Computed values

formula  space group  case  experiment  theory  result
CoNi2Cu  C2/m  +2% biaxial strain in the (001) plane  -  PET-OMat-S (machine-learned potential)  atomic volume 11.2 Å3/atom
BiSb  No. 216  -  -  PBE+D4  electronic density of states near the Fermi level (within about 0.2 eV) 0.493 states/eV per atom; mean magnitude of the group velocity on the Fermi surface 5.576 10⁵ m/s; energy difference ΔE with respect to the P2/m phase 359.1 meV/atom
TiN  -  -  volume = 9.51 Å³/atom (diffraction)  WC  atomic volume 9.4 Å3/atom
NbWSSe3  P3m1  -  -  rev-vdW-DF2  a 3.345 angstrom; lattice parameter c 12.74 angstrom; density 7.337 g/cm3; mean nearest-neighbour (NN) spacing 2.532 angstrom
Mg$_3$ZnTe$_4$  No. 215  +2% biaxial strain in the (111) plane  -  PBE0@PBE  theoretical E$_g$ (direct) 3.057 eV
NaFe$_4$Sb$_{12}$ skutterudite  -  -  -  PET-OMat-S (machine-learned potential)  ΔH$_f$ -0.08 eV per atom
Hg3SeTe2  I-4m2  on the lattice of Cd3SeTe2  -  MACE-MPA-0 (machine-learned potential)  bulk modulus K 39 GPa
Mg$_3$CdZn$_4$O$_8$  No. 6  +1.5% shear strain between [001] and [010]  -  r²SCAN+D3(BJ)  hole conductivity effective mass (directional harmonic mean) 0.817 m0
Ta$_3$NbTi$_2$C$_6$  No. 5  -  -  PBEsol  electronic density of states near the Fermi level (within about 0.4 eV) 0.316 states/eV per atom
HoTb$_2$FeSn$_2$  No. 62  -  -  PBE  a 12.25 angstrom; lattice parameter b 4.380 angstrom; lattice parameter c 11.49 angstrom
CdSnSi$_2$O$_7$  No. 5  +0.75% biaxial strain in the (001) plane  -  PBE  m$_e$* 0.35 m0
Fe$_7$Co$_5$Ni$_2$  No. 10  +2% uniaxial strain along [001]  -  PBEsol  a 6.164 angstrom; lattice parameter b 2.749 angstrom; lattice parameter c 9.267 angstrom; density 8.668 g/cm3; mean nearest-neighbour (NN) spacing 2.410 angstrom; shortest Ni–X distance (X in the first shell) 2.405 angstrom
BaCaTi$_2$O$_6$  No. 225  +1.5% biaxial strain in the (111) plane  -  rigid-ion Morse (force field)  E$_{strained}$ − E$_{unstrained}$ 6.242 meV/atom; average in-plane stress (tensile positive) 5.343 GPa
MnNbAs$_2$  No. 164  -  -  PW91  electronic density of states near the Fermi level (within about 0.2 eV) 0.613 states/eV per atom; mean magnitude of the group velocity on the Fermi surface 2.996 10⁵ m/s; spin polarisation of the electronic states near the Fermi level -22.83 %; max. atomic spin moment m$_s$ 2.239 μB
CsPbI$_3$  No. 127  +2% biaxial strain in the (001) plane, other dimensions held  -  PBE  hole conductivity effective mass (directional harmonic mean) 0.238 m0; E$_{strained}$ − E$_{unstrained}$ 3.620 meV/atom; average in-plane stress (tensile positive) 0.555 GPa
NaSbSeTe  -  2D sheet, -2.4% uniaxial strain along a shortest lattice vector  -  RPBE  VBM depth below vacuum 4.72 eV